| Formula | Symmetry | System | Method | Remark | Result | measured |
|---|---|---|---|---|---|---|
| CsNa2RhCl6 | R-3 | on the lattice of CsAg2RhCl6 | PBEsol | - | computed band gap 1.97 eV | - |
| Cs2Cu2TeSe | Pm | - | MACE-MPA-0 (machine-learned potential) | - | volume 40.7 Å³/atom | - |
| Ag₂Au₃Ni₃ | Fmm2 | - | AM05 | doubtful: it includes the strain energy of another functional's geometry | energy of formation 0.16 eV/atom | - |
| molybdenum(III) oxide (Mo₂O₃) | R-3c | +1.5% [11-20] uniaxial strain | PBEsol | - | volume 10.4 Å³/atom | - |
| Mo₂MgS₄ | Fd-3m | - | HSE06 | - | volume 18.8 Å³/atom | - |
| rock-salt SnSe | Fm-3m | -4.5% uniaxial strain along [111], other dimensions held | LDA | - | lowest optical phonon at the zone centre (negative if imaginary) 64.36 cm⁻¹ | - |
| gallium oxide (Ga₂O₃) | R3m | keeping the Al₂O₃ lattice | HSE06 | - | computed smallest direct gap 5.093 eV | unstrained Ga2O3 (β, C2/m): smallest direct gap = 4.9 eV (ARPES) |
| TiRb₂Cl₄Br₂ | I4/mmm | - | PET-MAD-S 1.6+D3(BJ) (machine-learned potential) | - | volume 28.4 Å³/atom | - |
| CuPdAsSe | P4/nmm | - | HISS | - | computed band gap 0.00 eV | - |
| Nb2W2RuC5 | P3m1 | - | rSCAN | - | energy of formation -0.09 eV/atom | - |
| KLaO2 | P63/mmc | - | HSE06 | - | computed band gap 5.21 eV | - |
| Ga₄Te₃Se | P3m1 | - | r²SCAN+D3(BJ) | - | volume 29.0 Å³/atom | - |
| AgCuSO₄ | I-4 | - | PBEsol | without LO-TO splitting | top optical phonon 995 cm-1 | - |
| NiSi2 | Fm-3m | - | revTPSS | - | energy of formation -0.43 eV/atom | formation enthalpy = -87.7 kJ/mol, or -0.303 eV/atom |
| Al₃Rh₂Mn | P4/mmm | (110) in-plane biaxial strain of +1% | HSE06 | - | volume 13.8 Å³/atom | - |
| Ca₂NaRbAsSb | P4mm | - | PBEsol | - | volume 34.6 Å³/atom | - |
| Mg3ZnO4 | Imm2 | - | r2SCAN | - | volume 11.0 Å³/atom | - |
| In₅N₂P₂As | Imm2 | - | r2SCAN | - | density 5.697 g/cm³; mean distance to the nearest neighbour 2.385 Å; lattice constant a 3.997 Å; lattice constant b 3.999 Å; lattice constant c 26.96 Å; mean distance from the In site to its first shell of neighbours 2.389 Å | - |
| SrPb5S6 | C2/m | - | HSE06 | without LO-TO splitting | top optical phonon 239 cm-1 | - |
| CuCNS | P63mc | - | r2SCAN | - | volume 17.0 Å³/atom | CuCNS (Pbca): volume = 16.53 Å³/atom (diffraction) |
| Hf3Te2 | I4/mmm | +4.5% uniaxial strain along [100] | r²SCAN+rVV10 | - | computed band gap 0.00 eV | - |
| N2H8AtCl | F-43m | at 1.5 GPa | HSE06 | - | computed smallest direct gap 4.925 eV | - |
| Li₂GeSe₂Te | Imm2 | (001) in-plane biaxial strain of +1.5% | mTASK | - | computed band gap 1.95 eV | - |
| Y₂LaO₄I | P4/mmm | keeping the LaSb₂O₄I lattice | r2SCAN | - | computed smallest direct gap 2.336 eV | - |
| AlCuCoW | P4mm | - | PBEsol | - | bulk modulus 217 GPa | - |
| Zn₂Pd | P4/mmm | - | PBEsol | - | energy of formation -0.32 eV/atom | - |
| In₅PAs₂Sb₂ | R3m | - | PET-MAD-S 1.6 (machine-learned potential) | - | shear modulus (Hill average) 23.38 GPa; Young's modulus (Hill average) 60.89 GPa; elastic constant C11 85.58 GPa; elastic constant C12 35.23 GPa; elastic constant C13 30.87 GPa; elastic constant C33 97.32 GPa | - |
| cubic zinc sulfide | - | +2% [110] uniaxial strain | LDA | - | computed band gap 2.07 eV | unstrained ZnS (cubic, F-43m): band gap = 3.68 eV (298 K) |
| Al₃Ti₄ | P6/mmm | +4.5% [1-100]/[0001] shear strain | r2SCAN | - | density of states within about 0.2 eV of the Fermi level 0.547 states/eV per atom; energy relative to the unstrained cell 9.883 meV/atom; shear stress 4.316 GPa | - |
| Mg2SiGeAs4 | I-4 | - | mBJ+SOC | - | mean electron mass 0.59 m_e | - |
| ZnCuAuTi | F-43m | - | rMS-RPBEl | - | computed band gap 0.00 eV | - |
| AlInTe₃ | Cmc2₁ | - | HSE06+D3(BJ) | - | lowest optical phonon at the zone centre (negative if imaginary) 29.31 cm⁻¹ | - |